Simulation summary

Within DFT-HSE06, Hf₂CaBa₃O₈ (space group P3̄m1, No. 164) (remark: doubtful: two programs disagree under PBEsol) is found to have a theoretical E_gap of 5.23 eV. Within DFT-PBEsol, TaHfGe (space group P4/nmm, No. 129) (under an applied pressure of 5 GPa) is found to have a density of states N(E) averaged over approximately E_F ± 0.2 eV of 0.346 states/eV per atom. Within SG4, Pd2Se3 (space group R-3m) (on the lattice of Pd2Te3) is found to have a theoretical E_gap of 0.00 eV. C₅H₁₀N₂S₂ (space group C2/c, No. 15) was studied in r2SCAN+D3(BJ), where its reciprocal of the direction-averaged inverse hole effective mass equals 2.924 m0. Within mBEEF, MgZnPb2P4O16 (space group C2/m) (on the lattice of MgZnSn2P4O16) is found to have a theoretical E_g (direct) of 1.746 eV. Within vdW-DF3-opt2, GaSbSe₂Te (space group P3m1, No. 156) is found to have a density of states N(E) averaged over approximately E_F ± 0.2 eV of 0.133 states/eV per atom. Cu₂SrGeSe₄ (space group P3₂21, No. 154) (keeping the SrCu₂GeS₄ lattice) was studied in DFT-PBEsol, where its onset energy of strong light absorption (abs. coeff. 10/μm) equals 1.698 eV, its reflectance at 589 nm equals 36.49 %, its index of refraction at 589 nm equals 3.640, its optical constant k at λ = 589 nm equals 1.182, its index of refraction at 193 nm equals 1.978 and its optical constant k at λ = 193 nm equals 1.954. Y2Pt3Pd3 (space group Pmmm) was studied in DFT-r2SCAN, where its V/N equals 17.2 Å^3/atom. Within DFT-PBEsol, ferroelectric orthorhombic zirconia (+3% biaxial strain parallel to (010), zero out-of-plane strain) is found to have a reciprocal of the direction-averaged inverse hole effective mass of 2.162 m0, a ΔE vs. the undeformed cell of 25.66 meV per atom and a mean biaxial stress (tension positive) of 11.22 GPa. PtZrHfS₆ (space group P3m1, No. 156) was studied in rev-vdW-DF2, where its unit-cell parameter a equals 3.607 Å, its c-axis length equals 16.74 Å, its crystal density equals 5.785 g/cm^3 and its mean nearest-neighbour (NN) spacing equals 2.502 Å. FeLuNSe (space group P4/mmm, No. 123) was studied in DFT-r2SCAN (remark: not the ground state), where its net spin moment equals 0.91 μB/atom. Within DFT (LDA), NiAs-type titanium monotelluride (space group P6₃/mmc, No. 194) (under an applied pressure of 3 GPa) is found to have a V/N of 19.7 Å^3/atom. Measurements on TiTe (P63/mmc) at ambient pressure find a volume of 20.34 Å³/atom (diffraction).